Stillinger-Weber (force field) run on Hg₆S₂SeTe₃ (Cm, monoclinic), +2% biaxial strain in the (001) plane finished: V/N = 30.1 Å³/atom
DFT-PBEsol run on BaSi₂ (P6/mmm, hexagonal) finished: V/N = 24.3 Å³/atom [experimental value: volume = 26.87 Å³/atom (diffraction)]
DFT-PBE run on SiGe₉ (Cm, monoclinic) finished: V/N = 23.6 Å³/atom
MACE-MPA-0 (machine-learned potential) run on Ru₂Co₅Ge₂Si₂ (P3m1, trigonal) finished: V/N = 12.8 Å³/atom